We ran r2SCAN on Ru4Al in I4/m and found that its density of states within about 0.2 eV of the Fermi level is 1.197 states/eV per atom.

We ran PBEsol on RbCl3 in R-3m and found that its elastic constant C11 is 11.04 GPa, its elastic constant C12 is 8.43 GPa, its elastic constant C13 is 8.13 GPa, its elastic constant C33 is 15.19 GPa and its elastic constant C44 is -0.14 GPa.

We ran HSE06 on ZrTi5AlP2 in Amm2 (cell parameters taken from ZrTi5AlAs2) and found that its density of states within about 0.2 eV of the Fermi level is 0.313 states/eV per atom.

We ran BEEF-vdW on RhCo3Ag3Pt in P-4m2 and found that its magnetic moment is 0.83 μB per atom.

When FePt3Ni2 in P1 (P1 order) is calculated with r2SCAN, the formation energy is -0.18 eV per atom.

We ran mTASK on MgTiN2 in R-3m and found that its electron effective mass is 0.45 electron masses.

Experiment gives BaRuO3 (R-3m) a volume of 13.78 Å³/atom (diffraction). When cubic perovskite barium ruthenium trioxide in Pm-3m is calculated with SevenNet-l3i5 (machine-learned potential), the volume is 13.4 Å³ per atom.

Experiment gives unstrained C18H12N4 (P-1) a volume of 11.19 Å³/atom (295 K, diffraction). When C18H12N4 in P-1 ((001) biaxial strain, ε = -1.5%) is calculated with HSE06+D3, the volume is 10.7 Å³ per atom.

We ran vdW-DF2 on Mg2GdAg in I4/mmm (at 3 GPa) and found that its magnetic moment is 0.00 μB per atom.

We ran HSE06 on Hf3Pd2Al3 in P-62m (uniaxially strained by -1% along [1-100]) and found that its volume is 18.3 Å³ per atom.

When ZnGeO3 (zinc metagermanate) in Pnma is calculated with r2SCAN, the formation energy is -1.71 eV per atom.

We ran RS-DDH on C16H10ZnN4O2 in P-1 (uniaxially strained by -2.4% along [100]) and found that its computed smallest direct gap is 4.571 eV.

We ran r2SCAN on FeCoPd4Ni10 in C2/m and found that its formation energy is 0.04 eV per atom.

When Ba3SrAu2O in C2/m is calculated with optB88-vdW, the density of states within about 0.4 eV of the Fermi level is 0.691 states/eV per atom.

Experiment gives TiAl2 (Cmmm) a volume of 16.09 Å³/atom (diffraction). We ran r2SCAN on TiAl2 in Pmmn and found that its volume is 16.4 Å³ per atom.

When Li2RhGa in F-43m ((001) biaxial strain, ε = +2.4%) is calculated with MACE-MPA-0 (machine-learned potential), the lowest optical phonon at the zone centre (negative if imaginary) is 156.9 cm⁻¹.